Calculated properties

Compound; Space group; Case; observed; Theory; Result
Cs2Hg3Sn2S8; P-1; Bi dopant on a Hg site (3-fold site), 1 of 6 replaced; -; DFT-PBEsol; "cell parameter a 6.929 angstrom; length of lattice vector b 7.780 angstrom; cell parameter along the c axis 9.330 angstrom; ⟨d⟩ from the doped site to its 3 NNs 2.713 angstrom; volume change per atom 0.728 %"
Zr2Sn3S7Se3; P1; Ti substituting for Zr (next to 6 S), 1 in 4; -; r2SCAN+D3(BJ); "cell parameter a 3.687 angstrom; length of lattice vector b 8.808 angstrom; cell parameter along the c axis 11.46 angstrom; ⟨d⟩ from the doped site to its 6 NNs 2.463 angstrom; volume change per atom -1.374 %"
HfSnS4; C2/m; Cl dopant on a S site (next to 2 Hf and 1 Sn), 1 of 24 replaced; -; r2SCAN+D3(BJ); "cell parameter a 12.10 angstrom; length of lattice vector b 3.626 angstrom; cell parameter along the c axis 6.445 angstrom; ⟨d⟩ from the doped site to its 3 NNs 2.763 angstrom; volume change per atom 0.746 %"
BaMnRhP2; I-4m2; Co substituting for Mn, 1 in 5; -; DFT-r2SCAN; "cell parameter a 3.919 angstrom; cell parameter along the c axis 12.46 angstrom; ⟨d⟩ from the doped site to its 4 NNs 2.319 angstrom; volume change per atom -0.225 %"
PbSnTe2; Amm2; Al dopant on a Sn site, 1 of 6 replaced; -; r2SCAN+rVV10; "cell parameter a 4.548 angstrom; length of lattice vector b 4.500 angstrom; cell parameter along the c axis 12.72 angstrom; ⟨d⟩ from the doped site to its 5 NNs 2.800 angstrom; volume change per atom -0.762 %"
titanium(IV) oxide-II; -; -; a = 4.531, b = 5.501, c = 4.906 Å (powder, on the paper's own axes), density 4.33 g/cm³ (columbite TiO2-II); DFT-HSE06; "cell parameter a 4.531 angstrom; length of lattice vector b 5.488 angstrom; cell parameter along the c axis 4.878 angstrom; density ρ 4.373 g/cm3; average distance from each atom to its closest neighbor 1.865 angstrom; shortest interatomic contact 1.865 angstrom"
TiRuSi; Pnma; -; -; DFT-r2SCAN; "cell parameter a 6.123 angstrom; length of lattice vector b 3.975 angstrom; cell parameter along the c axis 7.112 angstrom"
Ti3Sb; Pm-3n; Ga substituting for Sb, 25% Ga; -; DFT-r2SCAN; "cell parameter a 5.180 angstrom; ⟨d⟩ from the doped site to its 12 NNs 2.808 angstrom; volume change per atom -1.571 %"
PbN3Br; P21/m; -; -; DFT-PBEsol; "cell parameter a 5.475 angstrom; length of lattice vector b 4.272 angstrom; cell parameter along the c axis 7.729 angstrom; density ρ 6.159 g/cm3; average distance from each atom to its closest neighbor 1.868 angstrom; conventional unit-cell parameter β 101.0 deg"
Cu2CoTi3S8; R-3m; As dopant on a S site (next to 1 Cu and 3 Ti), 1 of 16 replaced; -; DFT-r2SCAN; "cell parameter a 6.969 angstrom; cell parameter along the c axis 17.33 angstrom; ⟨d⟩ from the doped site to its 4 NNs 2.456 angstrom; volume change per atom 0.642 %"
Au7AgIn2Sn2; C2/m; Ge substituting for Sn, 1 in 4; -; DFT-PBEsol; "cell parameter a 5.528 angstrom; length of lattice vector b 5.527 angstrom; cell parameter along the c axis 17.21 angstrom; ⟨d⟩ from the doped site to its 5 NNs 2.777 angstrom; volume change per atom -1.070 %"
NbWO4; I41md; -; -; DFT-r2SCAN; "cell parameter a 6.926 angstrom; cell parameter along the c axis 5.719 angstrom; density ρ 8.249 g/cm3; average distance from each atom to its closest neighbor 1.993 angstrom; shortest interatomic contact 1.931 angstrom"